Calculated properties

Formula  Space group  Case  observed  Functional  Remark  Result
MnSc2S2Se2  P1  -  -  PBEsol  -  maximum local spin moment 4.014 μ_B
NbWSSe3  P3m1  4 GPa  -  PBEsol+DMFT  -  largest long-lived d-shell local moment in the paramagnetic state 0.217 μ_B; largest unscreened (instantaneous) d-shell local moment 1.707 μ_B; quasiparticle mass renormalization 1.123
Mo4InB2P  P-6m2  -  -  PBEsol  -  E_f -0.34 eV atom⁻¹
LiTi2C  R3m  -  -  PBEsol  -  elastic constant C13 10.81 GPa; elastic constant C33 99.75 GPa; elastic constant C44 10.94 GPa; Hill-averaged Poisson ratio 0.287
CaAuBi  P63mc  in the unit cell of CaAuSb  -  r2SCAN  without LO-TO splitting  top zone-centre optical mode 204 cm^-1
RhPSe  P213  -  -  MGGAC  -  theoretical minimum direct band gap 2.007 eV
alpha-N  Pa-3  -  -  vdW-DF3-opt1  doubtful: the result may have an error that comes from the set-up or the analysis  wavenumber of the lowest-lying optical phonon at the Brillouin zone centre (negative if imaginary) -26.25 cm^-1
Sr3SiO5  P-43m  -  -  rigid-ion Morse (force field)  without LO-TO splitting  top zone-centre optical mode 903 cm^-1
YGe2TaO8  I-4m2  -  -  PET-OMat-S (machine-learned potential)  -  incompressibility 183 GPa
NbNiSn  F-43m  4.5 GPa  -  HSE06  -  D(E) averaged from about 0.2 eV below to about 0.2 eV above EF 0.714 states/eV per atom; average electron speed at the Fermi level 3.634 10⁵ m/s
Mg2ZnGa5  Cmmm  -  -  PBEsol  -  crystallographic density Dx 5.519 g/cc; avg. NN distance rNN 2.862 Å; length of lattice vector a 5.737 Å; lattice parameter b 8.381 Å; unit cell dimension c 5.790 Å; ⟨dNN⟩ (Mg site, 12-fold coordination) 2.909 Å
ScCoIr2B2  Cccm  +2% biaxial strain parallel to (010), zero out-of-plane strain  -  r2SCAN+SOC  -  theoretical VBM–CBM gap 0.00 eV
Cu2HgSnS4  I-42m  -0.75% biaxial strain in the (001) plane  -  MACE-MPA-0 (machine-learned potential)  -  average volume per atom 21.9 Å³ per atom
SrCaZn2Si2  P-3m1  -  -  optB88-vdW  -  theoretical VBM–CBM gap 0.00 eV
Sr2Al7GaS14  P1  -  -  r2SCAN+rVV10  -  average volume per atom 24.0 Å³ per atom
W3Mn  Cmmm  -  -  r2SCAN+rVV10  -  net magnetic moment μ 0.56 μB per atom
Heusler ZrPd2Al  Fm-3m  -  -  EAM (force field)  -  wavenumber of the lowest-lying optical phonon at the Brillouin zone centre (negative if imaginary) 122.6 cm^-1
Ga3Al2P4N  R3m  -  -  SOGGA  -  theoretical VBM–CBM gap 0.00 eV
CsRbLiBi  P21/m  -  -  HSE06  -  theoretical VBM–CBM gap 1.00 eV
CaMgAu2In2  P-3m1  on the lattice of SrMgAu2In2  -  PET-MAD-S 1.6 (machine-learned potential)  without LO-TO splitting  top zone-centre optical mode 185 cm^-1
YAlF6  Fm-3m  in the unit cell of YGaF6  -  HSE06+BSE  -  binding energy of the lowest Q = 0 exciton 2.451 eV; lowest bright exciton energy 7.622 eV; RI at 589 nm (incl. excitons) 1.451
CdZnSnSe4  I-4  under biaxial strain of +2% in the (001) plane  -  r2SCAN+D3(BJ)  -  average volume per atom 27.2 Å³ per atom
GaGe  Cm  -  -  PBEsol  -  E_f 0.10 eV atom⁻¹
Zn3SSeTe  Imm2  -  -  PET-OMat-S (machine-learned potential)  -  incompressibility 54 GPa
Ba3SrAg4Se6  Cm  -  -  OFR2  -  E_f -1.30 eV atom⁻¹
Rb2SrCdCl6  Fm-3m  in the unit cell of Cs2SrCdCl6  -  AK13  -  theoretical VBM–CBM gap 5.78 eV
CaAg4P2  Cmmm  +1.6% biaxial strain in the (001) plane  -  r2SCAN  without LO-TO splitting  top zone-centre optical mode 384 cm^-1
HfTiNi2Ge4  P4mm  -  -  LDA  -  D(E) averaged from about 0.2 eV below to about 0.2 eV above EF 0.690 states/eV per atom
Rb2TeO3  P321  under biaxial strain of +1.5% in the (0001) plane  unstrained Rb2TeO3 (C2/m): volume 22.73 Å³/atom (diffraction)  PET-OMAD-S (machine-learned potential)  -  average volume per atom 23.5 Å³ per atom
Ni3AuSn2  P6/mmm  in the unit cell of Ni3InSn2  -  N12  -  net magnetic moment μ 0.00 μB per atom
In3GaP3Bi  Cm  -  -  r2SCAN  -  E_f -0.22 eV atom⁻¹
SrSF  C2/m  -  -  HSE06  -  average volume per atom 19.9 Å³ per atom